First-principles data

Crystal; Space group; Case; Functional; Remark; V/N [A^3/atom]; experiment
KLaTi2O6; Amm2; at 2 GPa; PBEsol; doubtful; 11.7; -
LiLaTiO4; P4/nmm; -; PET-OMAD-S (machine-learned potential); doubtful: it relaxed to a cell whose proportions differ from the given one's by over 8%; 12.0; volume = 12.28 Å³/atom (diffraction)
BaCoGaF7; C2; -; PBE+U; -; 13.7; -
hcp rhodium; P63/mmc; under 4.5 GPa; GFN1-xTB (tight binding); -; 14.1; Rh (Fm-3m) at ambient pressure: volume = 13.75 Å³/atom (diffraction)